Simulation summary

ScIn31O48 (R3) by r²SCANh => average volume per atom 12.6 Å^3/atom
BiAsS3 (Pnma, No. 62) by r²SCAN+rVV10 => average volume per atom 24.8 Å^3/atom
InTa7O19 (P-6c2, No. 188) by DFT-r2SCAN => average volume per atom 12.3 Å^3/atom
ErBiO3 (Ibca) by DFT-r2SCAN => average volume per atom 15.7 Å^3/atom
La3Ni2Cu3 (Cmcm, No. 63) by r²SCAN+rVV10 => average volume per atom 20.8 Å^3/atom
TaFe2B2 (I4/mmm, No. 139) by DFT-r2SCAN => average volume per atom 10.0 Å^3/atom
Li5Mn2Fe3O10 (P-1, No. 2) by r²SCAN+U => average volume per atom 9.2 Å^3/atom
rock-salt HgSe, non-spin-polarized by r²SCAN+rVV10 => average volume per atom 23.2 Å^3/atom; vs lab value: HgSe (F-43m): volume 28.07 Å³/atom (diffraction)
Sr2Si5N8 (Cc) by DFT-r2SCAN => average volume per atom 12.5 Å^3/atom
FePdF6 (R-3) by r²SCAN+U => average volume per atom 12.6 Å^3/atom
La2Zn5In (Amm2) by DFT-PBEsol => average volume per atom 20.5 Å^3/atom
Na3BiNi2O6 (C2/m, No. 12) by DFT-r2SCAN => average volume per atom 11.2 Å^3/atom
Hg4Te3S (P-4m2) by DFT-r2SCAN => average volume per atom 32.9 Å^3/atom
Mg3Al14O24 (Cm, No. 8) by DFT-r2SCAN => average volume per atom 9.4 Å^3/atom
Cu2MnAl Heusler alloy (Fm-3m) by DFT-r2SCAN => average volume per atom 12.9 Å^3/atom; vs lab value: volume 13.17 Å³/atom (diffraction)
LiAg3Ta12O32 (P222, No. 16) by DFT-HSE06 => average volume per atom 11.0 Å^3/atom